formula; symmetry; method; result; experimental value
hexagonal Zr12Al5TlN6; P-62m, no. 189; PET-OMat-S (machine-learned potential); "VRH shear modulus G 74.82 GPa; Hill-averaged Young's modulus 187.8 GPa; stiffness matrix element C11 222.5 GPa; stiffness matrix element C12 83.58 GPa; stiffness matrix element C13 81.87 GPa; stiffness matrix element C33 208.8 GPa"; -
Li2HgSiSSe3; Cm; PET-MAD-S 1.6 (machine-learned potential); "VRH shear modulus G 18.09 GPa; Hill-averaged Young's modulus 46.92 GPa; νH 0.297; polycrystalline longitudinal elastic wave velocity vl 3.695 km/s; isotropic aggregate VS 1.986 km/s; θD^el 231.6 K"; -
tetragonal TaRhCoZn; I-4m2, no. 119; SevenNet-0 (machine-learned potential); "VRH shear modulus G 28.50 GPa; Hill-averaged Young's modulus 81.41 GPa; stiffness matrix element C11 222.4 GPa; stiffness matrix element C12 161.0 GPa; stiffness matrix element C13 179.8 GPa; stiffness matrix element C33 215.2 GPa"; -
rhombohedral LaH2Br; R-3m, no. 166; vdW-DF2; "VRH shear modulus G 19.12 GPa; Hill-averaged Young's modulus 47.43 GPa; stiffness matrix element C11 95.25 GPa; stiffness matrix element C12 25.88 GPa; stiffness matrix element C13 8.93 GPa"; -
orthorhombic ordered Mg0.75Zn0.25S0.25Te0.25Se0.5; Amm2, no. 38; PET-OMAD-S (machine-learned potential); "VRH shear modulus G 15.77 GPa; Hill-averaged Young's modulus 42.54 GPa; νH 0.348; polycrystalline longitudinal elastic wave velocity vl 4.298 km/s; isotropic aggregate VS 2.074 km/s; θD^el 234.9 K"; -
orthorhombic RuCrP2; Pmc21, no. 26; SevenNet-0 (machine-learned potential); "VRH shear modulus G 61.27 GPa; Hill-averaged Young's modulus 161.0 GPa; νH 0.314; polycrystalline longitudinal elastic wave velocity vl 5.653 km/s; isotropic aggregate VS 2.945 km/s; θD^el 421.2 K"; -
tetragonal TaV2Mo2Si10; I4/mmm, no. 139; MACE-MPA-0 (machine-learned potential); "VRH shear modulus G 142.1 GPa; Hill-averaged Young's modulus 351.9 GPa; stiffness matrix element C11 363.9 GPa; stiffness matrix element C12 163.2 GPa; stiffness matrix element C13 115.1 GPa; stiffness matrix element C33 507.1 GPa"; -
hexagonal Mg3Y3PtCoAl; P-6, no. 174; MACE-MPA-0 (machine-learned potential); "VRH shear modulus G 21.71 GPa; Hill-averaged Young's modulus 58.17 GPa; stiffness matrix element C11 85.06 GPa; stiffness matrix element C12 34.34 GPa; stiffness matrix element C13 60.32 GPa; stiffness matrix element C33 71.44 GPa"; -
trigonal Ta3TiC2Ge2; P3m1, no. 156; PET-MAD-S 1.6 (machine-learned potential); "VRH shear modulus G 82.78 GPa; Hill-averaged Young's modulus 215.0 GPa; stiffness matrix element C11 258.4 GPa; stiffness matrix element C12 108.8 GPa; stiffness matrix element C13 158.7 GPa; stiffness matrix element C33 238.7 GPa"; -
SC16 gallium arsenide; -; GFN1-xTB (tight binding); "VRH shear modulus G 33.51 GPa; Hill-averaged Young's modulus 83.47 GPa; stiffness matrix element C11 100.8 GPa; stiffness matrix element C12 31.50 GPa; stiffness matrix element C44 32.77 GPa; νH 0.245"; GaAs (F-43m): shear modulus = 46.6 GPa, Young's modulus = 117 GPa, Poisson's ratio = 0.24
hexagonal platinum silicide (PtSi); P63/mmc, no. 194; PET-OMat-S (machine-learned potential); "VRH shear modulus G 56.99 GPa; Hill-averaged Young's modulus 153.8 GPa; stiffness matrix element C11 210.1 GPa; stiffness matrix element C12 148.7 GPa; stiffness matrix element C13 96.86 GPa; stiffness matrix element C33 477.1 GPa"; -
orthorhombic BaLaNSe; Pca21, no. 29; MACE-MPA-0 (machine-learned potential); "VRH shear modulus G 21.30 GPa; Hill-averaged Young's modulus 54.72 GPa; νH 0.284; polycrystalline longitudinal elastic wave velocity vl 3.748 km/s; isotropic aggregate VS 2.058 km/s; θD^el 218.7 K"; -